Crystal	Symmetry	Case	Theory	Remark	Result	expt.
anatase HfO2	-	(001) biaxial strain, ε_∥ = +1%, ε_⊥ = 0	GGA-PBEsol	without LO-TO splitting	top optical phonon 625 cm-1	unstrained HfO2 (monoclinic, P21/c): highest zone-centre phonon = 774 cm⁻¹ (highest Raman-active mode, Raman spectroscopy)
NiSeO3	Pnma	-	PBE+U	-	largest spin moment on one atom 1.790 μB	ordered moment = 2.11 μB (for Ni, 2.3 K, neutron powder diffraction)